{"compound": "AlZrMoS5", "space_group": "No. 160", "method": "r2SCAN+rVV10", "ΔEf [eV per atom]": -1.32}
{"compound": "LiBe2BO4", "space_group": "I-4", "method": "r2SCAN", "density [g/cm³]": 3.00, "formation energy with respect to competing phases [meV atom⁻¹]": 90, "atomisation energy per atom [eV per atom]": 6.02}
{"compound": "MgO", "space_group": "No. 123", "system": "spin-unpolarized", "method": "r2SCAN+rVV10", "density [g/cm³]": 2.16, "atomisation energy per atom [eV per atom]": 4.82, "observed": "MgO (Fm-3m): cohesive energy 1000 kJ/mol, or 5.182 eV per atom; MgO (periclase, Fm-3m): density 3581 kg/m³ (X-ray density)"}
{"compound": "MgBeW2N4", "space_group": "No. 160", "method": "r2SCAN", "mean atomic volume [Å^3/atom]": 9.3}
{"compound": "BiRhRuO6", "space_group": "No. 14", "method": "r2SCAN+rVV10", "magnetic moment [μB/atom]": 0.00}
{"compound": "Ti2CN4", "space_group": "P1", "method": "r2SCAN+rVV10", "density [g/cm³]": 3.14, "formation energy with respect to competing phases [meV atom⁻¹]": 84, "atomisation energy per atom [eV per atom]": 6.36, "density of states at the Fermi level [per eV per atom]": 0.15}
{"compound": "Sc4B", "space_group": "No. 166", "method": "r2SCAN", "ΔEf [eV per atom]": -0.21}
{"compound": "CsPO3", "space_group": "P212121", "method": "r2SCAN0", "ΔEf [eV per atom]": -2.50, "observed": "CsPO3 (P21/c): formation enthalpy -1241 kJ/mol (298.15 K, National Bureau of Standards evaluation)"}
{"compound": "La2FeTe4", "space_group": "I-4m2", "method": "r2SCAN+rVV10", "ΔEf [eV per atom]": -1.28}
{"compound": "keutschite (AgCu2AsS4)", "system": "(101)-oriented surface", "method": "r2SCAN", "surface formation energy [J m-2]": 0.37}
{"compound": "Li2Zn4Co2Mn3TiO16", "space_group": "No. 4", "method": "r2SCAN+U", "density [g/cm³]": 5.20, "formation energy with respect to competing phases [meV atom⁻¹]": 6}
{"compound": "GaZr2MoN5", "space_group": "C2/m", "method": "r2SCAN", "mean atomic volume [Å^3/atom]": 12.1}
{"compound": "ordered Cs2Te0.25Se0.75", "space_group": "No. 221", "method": "r2SCAN", "compression modulus [GPa]": 13}
{"compound": "CuGaMoO5", "space_group": "No. 12", "method": "r2SCAN", "mean atomic volume [Å^3/atom]": 13.6}
{"compound": "RbLiHfTeO6", "space_group": "No. 146", "method": "r2SCAN+rVV10", "ΔEf [eV per atom]": -2.23}
{"compound": "Ti2Nb8Te3Se13", "space_group": "No. 156", "method": "r2SCAN", "mean atomic volume [Å^3/atom]": 21.6}
{"compound": "LaMoN3", "space_group": "No. 15", "method": "DD-RSH-CAM with spin-orbit coupling", "theoretical electronic band gap [eV]": 3.37}
{"compound": "Pd6VSe2S6", "space_group": "R3", "method": "r2SCAN", "shear modulus G [GPa]": 25, "elastic modulus [GPa]": 67}
{"compound": "BaClF5", "space_group": "No. 11", "method": "the RPA on formation and cohesion (on r2SCAN's orbitals)", "formation energy in the random phase approximation [eV per atom]": -2.01, "RPA cohesive energy [eV per atom]": 2.95}
{"compound": "Sr4Be3Si20(211) surface", "space_group": "No. 223", "method": "r2SCAN", "surface formation energy [J m-2]": 0.97}
{"compound": "MoCu3", "space_group": "No. 2", "system": "spin-unpolarized", "method": "r2SCAN", "mean atomic volume [Å^3/atom]": 12.6}
{"compound": "Ti5N4", "space_group": "I4/m", "method": "r2SCAN", "remark": "the magnetic order is undecided", "magnetic moment [μB/atom]": 0.00}
{"compound": "Ga5TiO4", "space_group": "P-3m1", "method": "r2SCAN", "theoretical electronic band gap [eV]": 0.00}
{"compound": "CaAg4O3", "space_group": "No. 46", "method": "r2SCAN", "mean atomic volume [Å^3/atom]": 15.3}